Formula, Symmetry, System, Method, Remark, Calculated lowest direct bandgap [eV], experiment
spherocobaltite (CoCO₃), -, -, vdW-DF2, -, 0.88, -
alpha-Zn₃P₂, -, at the r²SCAN equilibrium geometry, PBEsol-1/2, -, 1.24, "band gap 1.5 eV (300 K, direct)"
lithium copper titanium sulfide LiCu₃TiS₄, P4̄3m, -, DFT (PBE), -, 1.92, -
B1 LiCl, -, -, PBE0, -, 8.50, "band gap 9.4 eV (rock salt, mostly low-temperature values)"
bixbyite-type Tm₂S₃, -, -, optB88-vdW, 4f levels left out, 2.25, -
iseite (Mn₂Mo₃O₈), -, lattice parameters and atomic positions from r2SCAN+U, PBEsol-1/2, -, 1.54, -
orthorhombic GeS2, Fdd2, -, LAK, -, 3.05, -
orthorhombic Ag2SO4, Fddd, -, HSE06+D3, -, 3.32, -
ZrSeS, P3m1, -, r2SCAN+rVV10, -, 1.56, -
perovskite BaZrS3, Pnma, on the r2SCAN+rVV10 structure, HISS, -, 2.24, band gap 1.94 eV (powder)
delta-CsSnI₃, -, -, HSE06+D3, -, 2.71, -
KInSe2, C2/c, on the r2SCAN+rVV10 structure, G₀W₀@HSE06, -, 3.31, "KInSe2 (C2/c): band gap 2.71 eV (film, UV/visible spectroscopy)"
thallium tantalum sulfide TlTaS₃, Pnma, at the r²SCAN equilibrium geometry, G₀W₀@r2SCAN, -, 1.43, optical gap 0.78 eV (at an unstated temperature)
Sr2PbO4-type Cd₂SnO₄, -, -, r2SCAN+D3, -, 1.19, -
rhombohedral CsGeBr₃, R3m, -, HSEsol, -, 1.56, -
defect stannite HgIn₂Te₄, -, geometry: r2SCAN-rVV10, hybrid DFT (HSE06), -, 1.20, "band gap 0.9 eV (defect stannite, single crystal, 300 K, direct, E perpendicular to c, electroreflectance)"
lithium yttrium fluoride LiYF₄, I4₁/a, at the r²SCAN equilibrium geometry, QSGW, -, 14.76, band gap 10.0 eV (scheelite)
8H hexagonal perovskite LiBa₄Ta₃O₁₂, -, -, hybrid DFT (HSE06), -, 4.73, -
iridium sulfide IrS₂, Pnma, at the r²SCAN equilibrium geometry, "G₀W₀@r2SCAN, plus r2SCAN's shift by spin-orbit coupling", -, 1.11, "optical gap 0.9 eV (orthorhombic, polycrystal, p-type)"
monoclinic B2S3, P21/c, -, r2SCANh, -, 3.33, -
Li₂In₂GeS₆, Cc, at the r²SCAN equilibrium geometry, r2SCANh, -, 3.11, band gap 3.45 eV (powder)
BiPS4, Ibca, on the r2SCAN+rVV10 structure, PBE0, -, 2.95, -
Ba5Nb4O15, P-3m1, on the r2SCAN structure, HSE06 with spin-orbit coupling, -, 4.16, "smallest direct gap 3.9 eV (powder, diffuse reflectance)"
Ba2BiInSe5, Cmc21, -, vdW-DF3-opt2, -, 1.09, -